At the PBEsol level, Cs2Zn3GeAs4 in C222 shows a density of electronic states g(E) within roughly 0.2 eV on either side of the Fermi level of 0.129 states/eV per atom. At the PBEsol level, Tl₃Br₂I in P6̄m2, No. 187 (+0.5% [0001] uniaxial strain) shows a cell length a of 4.522 angstrom, a cell length c of 12.43 angstrom, a crystal density of 6.791 g/cm^3, a mean distance to the closest neighbouring atom of 3.305 angstrom, a minimum first-shell distance around Tl of 3.277 angstrom and a longest Tl–neighbour distance in the first coordination sphere of 3.426 angstrom. According to LDA, Pb₃S₂Se in I4/mmm, No. 139 has a cell volume per atom of 25 A^3/atom. According to PBEsol, AlNbO₄ in P4̄m2, No. 115 (remark: doubtful) has an electron effective mass m* of 0.69 m₀. According to GFN1-xTB (tight binding), Al3P2As in Imm2 (remark: without LO-TO splitting) has a highest-frequency Γ mode without LO–TO splitting of 402 cm⁻¹. At the r2SCAN level, TaVMoO₈ in Cm, No. 8 (under an applied pressure of 10 GPa) shows a reciprocal of the direction-averaged inverse hole effective mass of 2.026 m₀. According to r2SCAN, Mg₆WSO₁₂ in R3̄, No. 148 has an electron effective mass m* of 3.54 m₀. According to PBE, KYHf₂Se₆ in Amm2, No. 38 (remark: doubtful: it includes the strain energy of another functional's geometry) has a formation energy from the elements of -1.3 eV per atom. According to HSE06, CdZnO₂ in P4̄m2, No. 115 has a theoretical lowest direct bandgap of 1.473 eV. At the HSEsol level, NdOI in P4/nmm, No. 129 (under an applied pressure of 8 GPa) shows a net magnetization of 1.0 μB per atom. According to mBJ, Mg3ZnO4 in Pmm2 (-1.5% biaxial strain in the (010) plane) has a theoretical electronic band gap of 3.9 eV. At the PBE+D3(BJ) level, W₂SeTe₃ in Pm, No. 6 shows a cell volume per atom of 24 A^3/atom. At the PBE level, Al₂PSb in P4̄m2, No. 115 (uniaxial strain ∥ [100]: +2.4%, transverse dimensions constant) shows a lowest optical phonon frequency at Γ (imaginary shown as negative) of 101.7 cm⁻¹. At the GW (G0W0@PBE) level, ScAlN₂ in P6̄m2, No. 187 (+1.5% [11̄00]/[0001] shear strain) shows a theoretical lowest direct bandgap of 2.722 eV. According to PBEsol, CoFe in P6̄m2, No. 187 (remark: doubtful) has a cell volume per atom of 10 A^3/atom. Experiment gives CoFe (Pm-3m) a volume of 11.66 Å³/atom (diffraction). At the PBE level, LiAg₃Cl₂Br₂ in P4mm, No. 99 (-1% [100] uniaxial strain) shows a cell volume per atom of 23 A^3/atom.